In the lab, Sr9Cu2Zn4O14 (C2/m) shows a volume of 15.44 Å³/atom (diffraction). r2SCAN gives Sr9Cu2Zn4O14 (#12) a mean atomic volume of 15.4 Å3/atom.

When AgAlTe2 (I-42d) is measured, the volume is 29.31 Å³/atom (diffraction). HSEsol gives chalcopyrite silver aluminum ditelluride a mean atomic volume of 29.8 Å3/atom.

r2SCAN predicts that Zr2CBi (#194) (ISPIN = 1) has a mean atomic volume of 18.8 Å3/atom.

G0W0 from r²SCAN gives CsTaS3 (P63mc) (start: r²SCAN) a minimum direct band gap E_g (G0W0 on r2SCAN) of 1.49 eV and a smallest vertical gap minus band gap by single-shot GW on r2SCAN orbitals of 0.00 eV.

the study of a defect (r²SCAN, against HSE06's band edges) predicts that the H_i defect in wurtzite zinc monosulfide has a defect formation energy at mid-gap under the most favorable growth conditions of 2.10 eV.

In the lab, Cu2HgGeS4 (I-42m) shows a volume of 19.84 Å³/atom (diffraction). r²SCAN+rVV10 gives wurtzite-stannite Cu2HgGeS4 a mean atomic volume of 19.6 Å3/atom.

HSE06 with spin-orbit coupling where it matters, at 300 K predicts that SrZr2O5 (#62) has a density of states effective mass for electrons m_de with the HSE06 hybrid functional of 0.91 mₑ.

LDA gives a (0 0 1)-oriented surface of NbPdSi (#62) a work function φ of 4.50 eV.